Q: What does MACE-MPA-0 (machine-learned potential) give for Ta2RuN3 (P-6, hexagonal)?
A: The mean atomic volume is 11.0 Å³ per atom.

Q: What does PBE+D3(BJ) give for In4S3Te3 (Cm, monoclinic) (-3% biaxial strain in the (100) plane, other dimensions held)?
A: The ⟨dNN⟩ is 2.602 Å, the shortest S–neighbor distance in the first coordination shell is 2.450 Å and the longest S–neighbour distance in the first coordination sphere is 2.681 Å.

Q: What does GGA-PBE give for Ga2NAs (P3m1, trigonal) (+2.4% biaxial strain in the (0001) plane)?
A: The N(E) within ~0.2 eV of EF is 0.133 states/eV per atom.

Q: What does GGA-PBEsol give for TiTaC2 (Pmmn, orthorhombic) (+1.6% uniaxial strain along [100])?
A: The mean atomic volume is 10.5 Å³ per atom.

Task: estimate the MACE-MPA-0 (machine-learned potential) result for B2 ZrRu.
Answer: mean atomic volume 17.6 Å³ per atom
Experimentally, it has a volume of 17.21 Å³/atom (diffraction).

Task: estimate the DFT-LDA result for Sr2MnRePb4 (I-4m2, tetragonal).
Answer: theoretical electronic band gap 0.00 eV

Q: What does DFT-LDA give for ZrTiS4 (P-3m1, trigonal) (remark: without LO-TO splitting)?
A: The top zone-centre optical mode is 370 cm^-1.

Task: estimate the MACE-MPA-0+D3(BJ) (machine-learned potential) result for rutile SnO2.
Answer: incompressibility 183 GPa
In the lab, it shows a bulk modulus of 212.3 GPa (single crystal, 298 K, ultrasonic pulse superposition).

Q: What does r2SCAN+rVV10 give for LaTaO4 (P2/c, monoclinic) (+1% uniaxial strain along [001])?
A: The electron band mass is 1.62 m₀.

Task: estimate the PBE+D3(BJ) result for Zn7S4Se3 (R3m, rhombohedral) (+1.5% biaxial strain in the (0001) plane, other dimensions held).
Answer: theoretical electronic band gap 1.44 eV

Q: What does MACE-MPA-0 (machine-learned potential) give for InGaP2 (P3m1, trigonal)?
A: The enthalpy of formation is -0.29 eV atom⁻¹.

Q: What does PBE+U give for Ba2MnV2O9 (P21, monoclinic)?
A: The maximum site-projected spin moment is 3.090 Bohr magnetons.

Task: estimate the PBE0@PBE result for c-ZrO2.
Answer: theoretical minimum direct band gap 6.442 eV
In the lab, ZrO2 (monoclinic, P21/c) shows a smallest direct gap of 5.3 eV (electron energy loss spectroscopy).

Q: What does optB88-vdW give for W4SeS7 (Cm, monoclinic) (remark: doubtful)?
A: The electron band mass is 0.55 m₀.

Q: What does SevenNet-0 (machine-learned potential) give for SnSi3 (R3m, rhombohedral) (+4.5% biaxial strain in the (0001) plane)?
A: The mean atomic volume is 24.8 Å³ per atom.

Q: What does r²SCAN give for a 2D sheet of TiPtSe2Te2 (+1% uniaxial strain along a shortest lattice vector)?
A: The cell length a is 3.782 Å, the lattice parameter b is 6.257 Å, the ⟨dNN⟩ is 2.577 Å, the vertical distance between the top and bottom atoms is 3.436 Å, the shortest Ti–neighbor distance in the first coordination shell is 2.510 Å and the longest Ti–neighbour distance in the first coordination sphere is 3.326 Å.

Task: estimate the PBEsol+D3(BJ) result for tetragonal LiInO2 (-3% biaxial strain in the (001) plane).
Answer: mh* (harmonic average over directions) 0.885 m₀, strain energy per atom 18.06 meV atom⁻¹ and mean in-plane stress (negative in compression) -8.752 GPa

Q: What does GGA-PBE give for In2SeS (Pmn21, orthorhombic) (at 2 GPa)?
A: The mean atomic volume is 24.8 Å³ per atom.

Task: estimate the PET-OMat-S (machine-learned potential) result for Ru3Ni (P-6m2) (+3% biaxial strain in the (0001) plane).
Answer: mean atomic volume 13.7 Å³ per atom

Q: What does CHGNet 0.3.0 (machine-learned potential) give for L12 TaIr3 (Pm-3m, cubic) (+0.75% biaxial strain in the (001) plane) (remark: without LO-TO splitting)?
A: The top zone-centre optical mode is 102 cm^-1.

Task: estimate the rev-vdW-DF2 result for HfPtSSe3 (Pm, monoclinic).
Answer: average Hf-site bond length (6 nearest neighbors) 2.641 Å

Task: estimate the HSE result for Pb2ZrTiO6 (P4/mmm) (at 6 GPa).
Answer: theoretical electronic band gap 2.82 eV

Task: estimate the r²SCAN result for Y2NBr3 (Ibam) (at 3 GPa).
Answer: longest Y–neighbour distance in the first coordination sphere 2.237 Å and volume change -4.834 %

Task: estimate the MACE-MPA-0 (machine-learned potential) result for Li3YBr6 (Fm-3m, cubic).
Answer: enthalpy of formation -1.55 eV atom⁻¹

Task: estimate the GGA-PBEsol result for B3PSb2 (P3m1, trigonal) (+2% biaxial strain in the (0001) plane).
Answer: electron band mass 0.37 m₀

Q: What does GGA-PBE give for Zn8S4Te3Se (P3m1, trigonal)?
A: The electron band mass is 0.12 m₀.

Task: estimate the MS2 result for MnFe2 (Cmmm, orthorhombic).
Answer: theoretical electronic band gap 0.00 eV

Q: What does MACE-MPA-0+D3(BJ) (machine-learned potential) give for a sheet of In2Ga2Se3Te (+3% biaxial strain in its plane)?
A: The strain energy per atom is 13.33 meV atom⁻¹ and the average in-plane stress (tensile positive) is 1.947 N/m.

Task: estimate the revPBE result for hexagonal-diamond Ge (P63/mmc, hexagonal) (+1% uniaxial strain along [11-20], other dimensions held).
Answer: lowest optical phonon frequency at Γ (imaginary shown as negative) 53.06 cm^-1

Q: What does GGA-PBEsol give for KBe2BO3F2 (R-3c, rhombohedral)?
A: The cell length a is 4.432 Å, the c-axis length is 37.60 Å, the theoretical density is 2.398 g/cc, the ⟨dNN⟩ is 1.598 Å and the shortest Be nearest-neighbor distance is 1.531 Å.
When it is measured, a = 4.422, c = 37.524 Å (298 K, diffraction). When KBe2BO3F2 (R32) is measured, the density is 2.41 g/cm³ (single crystal).

Q: What does vdW-DF-cx give for Cs2CuF6 (Fm-3m, cubic) (-1% uniaxial strain along [111]) (remark: doubtful)?
A: The strain energy per atom is 9.527 meV atom⁻¹ and the applied uniaxial stress (σ > 0 for tension) is -0.160 GPa.

Q: What does SevenNet-l3i5 (machine-learned potential) give for perovskite-type Mn4C (Pm-3m, cubic) (-1% biaxial strain in the (111) plane)?
A: The mean atomic volume is 10.6 Å³ per atom.